{"compound": "AgIn2F7", "space_group": "R-3m", "method": "AK13", "electron band mass [m₀]": 0.56}
{"compound": "C10H4Cl2N2S", "space_group": "P-1", "method": "HSE06+D3", "computed energy gap [eV]": 2.39}
{"compound": "Cd2SnSe3S", "space_group": "Cm", "system": "ordered Cm structure with 67% unlike-atom pairs", "method": "PET-OMAD-S (machine-learned potential)", "average volume per atom [Å³ per atom]": 28.0}
{"compound": "Ni2SiGe", "space_group": "Fm-3m", "system": "pressurized to 4 GPa", "method": "MACE-MPA-0 (machine-learned potential)", "average volume per atom [Å³ per atom]": 11.9}
{"compound": "V3Mn3Ge2", "space_group": "Pmm2", "method": "LDA", "computed energy gap [eV]": 0.00}
{"compound": "YScGaN3", "space_group": "Imm2", "method": "r²SCAN", "average volume per atom [Å³ per atom]": 12.0}
{"compound": "Cd2ZnS2Se", "space_group": "Imm2", "method": "vdW-DF", "ΔEf [eV atom⁻¹]": -0.82}
{"compound": "IrPtCo3Al5", "space_group": "P4mm", "method": "MACE-MPA-0 (machine-learned potential)", "bulk modulus K [GPa]": 205}
{"compound": "SrNi2Pb2", "space_group": "I4/mmm", "method": "SevenNet-0 (machine-learned potential)", "remark": "doubtful: it relaxed to a cell whose proportions differ from the given one's by over 8%", "wavenumber of the lowest-lying optical phonon at the Brillouin zone centre (negative if imaginary) [1/cm]": -42.35}
{"compound": "Ti4GaSn", "space_group": "P-6m2", "system": "-0.5% biaxial strain in the (0001) plane", "method": "r²SCAN", "a-axis length [Å]": 4.603, "lattice parameter c [Å]": 5.566, "density ρ [g/cm³]": 6.178, "mean NN distance [Å]": 2.684, "shortest Sn nearest-neighbour distance [Å]": 2.657, "longest center-to-vertex distance in the Sn coordination polyhedron [Å]": 3.010}
{"compound": "Cr2Al", "space_group": "P-3m1", "system": "spin-parallel state", "method": "HSE", "computed energy gap [eV]": 0.00}
{"compound": "Ca6In2O", "space_group": "Fm-3m", "method": "HSE03", "remark": "without LO-TO splitting", "ω_max(Γ) [1/cm]": 285}
{"compound": "Li2YLuS4", "space_group": "I-4m2", "method": "HSE", "computed direct gap Eg,dir [eV]": 2.950, "median ħω of optical transitions [eV]": 7.125}
{"compound": "Ag2ScGaS4", "space_group": "I-42m", "method": "GGA-PBEsol", "remark": "doubtful", "mh* (harmonic average over directions) [m₀]": 1.044}
{"compound": "urea (CH4N2O)", "space_group": "P-421m", "system": "at 2 GPa", "method": "HISS", "electron band mass [m₀]": 0.80}
{"compound": "Sr2CoO3Cl", "space_group": "P4/nmm", "system": "ferromagnetic order", "method": "HISS", "remark": "doubtful", "average volume per atom [Å³ per atom]": 15.4, "measured": "Sr2CoO3Cl (P4/nmm): volume = 15.22 Å³/atom (diffraction)"}
{"compound": "Nb5W4Ta", "space_group": "P4/mmm", "method": "GGA-PBEsol", "average volume per atom [Å³ per atom]": 16.7}
{"compound": "In2O3", "space_group": "Pbcn", "system": "under +3.6% shear between [001] and [010]", "method": "GGA-PBEsol", "electron band mass [m₀]": 0.14, "measured": "unstrained In2O3 (cubic, Ia-3): electron mass = 0.3 m_e"}
{"compound": "oxide argyrodite Li6PO5Br", "method": "r²SCAN", "average volume per atom [Å³ per atom]": 10.8}
{"compound": "Hf3Pt", "space_group": "Pm-3n", "method": "SOGGA", "average volume per atom [Å³ per atom]": 18.8}
{"compound": "NpO2F2", "space_group": "R-3m", "system": "+3% axial strain in the [11-20] direction", "method": "rVV10", "maximum local spin moment [Bohr magnetons]": 0.785, "longitudinal stress in uniaxial tension (+) or compression (−) [GPa]": 3.455}
{"compound": "CIN", "space_group": "R3m", "method": "r²SCAN+D3(BJ)", "ΔEf [eV atom⁻¹]": 0.42, "measured": "formation enthalpy = 166.2 kJ/mol, or 0.5742 eV/atom (298 K)"}
{"compound": "Hf5WZn2", "space_group": "I4/mmm", "method": "HSE", "mean density of states in a window of roughly ±0.2 eV centred on EF [states/eV per atom]": 0.608}
{"compound": "Mg2CdSnSe4", "space_group": "C2", "method": "HSE", "mean density of states in a window of roughly ±0.4 eV centred on EF [states/eV per atom]": 0.039}